Computed values

DFT-HSE06 run on uranium(V,VI) oxide (U3O8) in Cmmm finished: largest spin moment on one atom = 0.837 μB
PBEsol+SOC run on LaInF6 in Fm-3m, neutral H interstitial, 32-atom cell (remark: doubtful: differences from other cells or methods may come from unequal k-meshes, smearings or other settings) finished: largest spin moment on one atom = 0.368 μB
rVV10 run on MoS10Ta4 in R3m, vanadium atom occupying a Ta lattice site (site 4 of 4), 8.33% V finished: largest spin moment on one atom = 1.177 μB
DFT-r2SCAN run on ordered Zr0.5Ti0.5Ge2O6 in C2, neutral Ti interstitial (Ti_i), 36-atom cell finished: largest spin moment on one atom = 0.713 μB
DFT (LDA) run on Ba6Mn6Zn6Se17S in Cm (remark: not the ground state) finished: largest spin moment on one atom = 4.565 μB
DFT-r2SCAN run on Cs2F4Fe in I4/mmm finished: largest spin moment on one atom = 3.530 μB
DFT-r2SCAN run on GaNiO3, film with its surfaces parallel to the (001) planes, about 9 Å thick ({0001} on the underlying hexagonal axes), with Al for the outermost Ga finished: largest spin moment on one atom = 1.658 μB
DFT-PBEsol run on R-phase BFO finished: largest spin moment on one atom = 3.521 μB [measured: ordered moment 3.9 μB (for Fe, give or take 0.2, including the spin that spreads onto neighbouring oxygen, at 5 K, by inelastic neutron scattering, on a single crystal)]
DFT-PBEsol run on ordered AlP0.125As0.375Sb0.5 in Pm, neutral vacant Al site (Vac_Al) (site 5 of 8), 32-atom cell finished: largest spin moment on one atom = 0.143 μB
DFT-HSE06 run on CaCo4Cu3O12 in Im-3 finished: largest spin moment on one atom = 0.073 μB
WC run on MnO6WZn2 in R3 (remark: not the ground state) finished: largest spin moment on one atom = 4.461 μB
DFT-HSE06 run on Al4CoIrRh2(11-20) in R-3m, 6.2 Å film finished: largest spin moment on one atom = 1.762 μB
DFT-r2SCAN run on BaRhBiO6 in P312 finished: largest spin moment on one atom = 0.981 μB
DFT-r2SCAN run on AlAu3Mn2(110) in P4mm, 4.8 Å film finished: largest spin moment on one atom = 4.375 μB
DFT-HSE06 run on BaHIS in P63mc, neutral vacant H site (Vac_H), 32-atom cell (remark: doubtful: differences from other cells or methods may come from unequal k-meshes, smearings or other settings) finished: largest spin moment on one atom = 0.811 μB
vdW-DF run on O5SrV2 in P21/m finished: largest spin moment on one atom = 0.924 μB
DFT-HSE06 run on nickel metavanadate (NiV2O6) in C2/c, (001) face, 5.3 Å film finished: largest spin moment on one atom = 1.721 μB
LDA+U run on CdCsF6NiRb in F-43m (remark: not the ground state) finished: largest spin moment on one atom = 1.773 μB, energy of mixing from Rb2CdNiF6 and Cs2CdNiF6 in the Fm-3m structure = 2.225 meV/atom
DFT (LDA) run on wurtzite manganese(II) telluride(11-20), 4.4 Å film (remark: not the ground state) finished: largest spin moment on one atom = 4.271 μB
DFT-HSE06 run on CuMn2S4 in Fd-3m finished: largest spin moment on one atom = 3.680 μB
DFT-PBEsol run on GdCuOSe in P4/nmm, (100) surface, 3.9 Å film finished: largest spin moment on one atom = 6.794 μB
DFT-r2SCAN run on LiSe2Tb in R-3m finished: largest spin moment on one atom = 5.942 μB
PBEsol+SOC run on CaV2O5 in Pmmn (remark: not the ground state) finished: largest spin moment on one atom = 0.965 μB, largest orbital moment on one atom, in size = 0.018 μB
SCAN+rVV10 run on strontium iron niobate (Sr2FeNbO6) in P21/c, neutral Sr-on-Nb antisite defect (Sr_Nb), 40-atom cell (remark: not the ground state; doubtful) finished: largest spin moment on one atom = 4.123 μB
DFT-PBEsol run on Cl3CrRb in C2/c, Bi atom occupying a Cr lattice site (Bi_Cr) (site 2 of 2), 1 in 8 (remark: not the ground state) finished: largest spin moment on one atom = 3.469 μB
DFT-PBEsol run on Br5Cs2MoO(100) in I4mm, 7.5 Å film finished: largest spin moment on one atom = 0.434 μB
HLE17 run on GdSe2Tl in R-3m (remark: doubtful) finished: largest spin moment on one atom = 6.544 μB
DFT-HSE06 run on Zr2Ti3CrN6 in P-1, Pb substituting for Zr, 1 in 4 (remark: doubtful) finished: largest spin moment on one atom = 2.739 μB
DFT-PBEsol run on monoclinic zirconium oxide in P21/c, vanadium atom occupying a Zr lattice site, 1 in 8 (remark: doubtful: differences from other cells or methods may come from unequal k-meshes, smearings or other settings) finished: largest spin moment on one atom = 0.771 μB
rVV10 run on Pt3S2Se6V in Pm, two-dimensional crystal, 1 layer finished: largest spin moment on one atom = 1.096 μB
DFT-PBEsol run on F7Fe4O in Imm2 finished: largest spin moment on one atom = 3.596 μB
DFT-r2SCAN run on CrRbSe4Sn in Pm finished: largest spin moment on one atom = 3.047 μB